Computed values

| compound | symmetry | system | functional | remark | result | experiment |
|---|---|---|---|---|---|---|
| rhombohedral CrKSeTe | R3m, rhombohedral | - | DFT (r2SCAN) | - | max. atomic spin moment m_s 3.241 μ_B | - |
| tetragonal CuSr2Ge2O7 | P-421m, tetragonal | - | r2SCAN+D3(BJ) | - | max. atomic spin moment m_s 0.703 μ_B | - |
| rhombohedral SnRaF6 | R-3, rhombohedral | neutral vacancy on the F sublattice, 24-atom cell | DFT (r2SCAN) | doubtful: two programs disagree under PBEsol | max. atomic spin moment m_s 0.154 μ_B | - |
| monoclinic Zn2MnO3 | Cc, monoclinic | - | WC | - | max. atomic spin moment m_s 4.321 μ_B | - |
| trigonal Mn2SrF6 (10-11) surface | P-31m, trigonal | 10.5 Å film | DFT (r2SCAN) | doubtful: the result may have an error that comes from the set-up or the analysis | max. atomic spin moment m_s 4.414 μ_B | - |
| rhombohedral SnCoO3 | R-3, rhombohedral | - | revTPSS | - | max. atomic spin moment m_s 2.621 μ_B | - |
| monoclinic CoI2O6 (001) surface | P21, monoclinic | 9.3 Å film | hybrid DFT (HSE06) | - | max. atomic spin moment m_s 2.682 μ_B | - |
| tetragonal Cr2CdS4 | I41/amd, tetragonal | - | DFT (r2SCAN) | - | max. atomic spin moment m_s 3.073 μ_B | Cr2CdS4 (normal cubic spinel, Fd-3m): ordered moment 3 μB (single crystal, for Cr, 2 K, SQUID magnetometry) |
| trigonal MnSb2O6 (11-20) surface | P-31m, trigonal | 5.2 Å film | DFT (r2SCAN) | doubtful: the cell's symmetry or starting geometry may have kept it from a lower structure | max. atomic spin moment m_s 2.525 μ_B | - |
| zircon VGdO4 | - | - | vdW-DF2 | - | max. atomic spin moment m_s 6.758 μ_B | - |
| orthorhombic NiLa2O4 | Cmce, orthorhombic | - | DFT (LDA) | doubtful: the moment doesn't fit the electron count, so bands are partly filled on this k-mesh | max. atomic spin moment m_s 1.034 μ_B | ordered moment 1.7 μB (for Ni, roughly, by neutron diffraction) |
| tavorite FeLiSO4F | P-1, triclinic | - | r2SCAN+rVV10 | - | max. atomic spin moment m_s 3.540 μ_B | - |
| tetragonal Co3ZrHf2 (110) surface | P4/mmm, tetragonal | 8.8 Å film | rVV10 | doubtful | max. atomic spin moment m_s 0.387 μ_B | - |
| Ca3Mn2O7 | Cmc21 | - | HLE16 | not the ground state | max. atomic spin moment m_s 3.437 μ_B | - |
| L12 Pd3V | - | - | mBEEF | - | max. atomic spin moment m_s 1.889 μ_B | - |
| BaCoSO | P21/m | - | r2SCAN+rVV10 | - | max. atomic spin moment m_s 2.259 μ_B | BaCoSO (orthorhombic, BaZnSO type, Cmcm): ordered moment 3.017 μB (single crystal, for Co, 100 K, neutron Laue diffraction refinement) |
| monoclinic NbGdO4 (010) surface | P2/c, monoclinic | 10.9 Å film | DFT-PBEsol | - | max. atomic spin moment m_s 6.868 μ_B | - |
| alpha-Sn | Fd-3m, cubic | substitutional Co dopant, 1 in 32 | HSE12 | - | max. atomic spin moment m_s 2.415 μ_B | - |
| tavorite-type LiPVO4F | - | Mo on the vanadium site (site 1 of 2), 16.7% Mo | DFT-PBEsol | doubtful: two programs disagree under PBEsol | max. atomic spin moment m_s 1.723 μ_B | - |
| VNbO4 | Pmma | - | hybrid DFT (HSE06) | - | max. atomic spin moment m_s 1.515 μ_B | - |
| cubic FeKFr2F6 | Fm-3m, cubic | - | DFT-PBEsol | - | max. atomic spin moment m_s 4.142 μ_B | - |
| NiO | R-3m | - | DFT-PBEsol | - | max. atomic spin moment m_s 1.307 μ_B | ordered moment 1.94 μB (for Ni, 2 K, neutron powder diffraction) |
| rhombohedral NiGeO3 | R-3, rhombohedral | - | LDA+U+SOC | - | max. atomic spin moment m_s 1.762 μ_B; maximum on-site orbital magnetic moment (absolute value) 0.227 μ_B | - |
| tetragonal CoCaF4 (001) surface | I41/a, tetragonal | 10.9 Å film | DFT (r2SCAN) | - | max. atomic spin moment m_s 2.638 μ_B | - |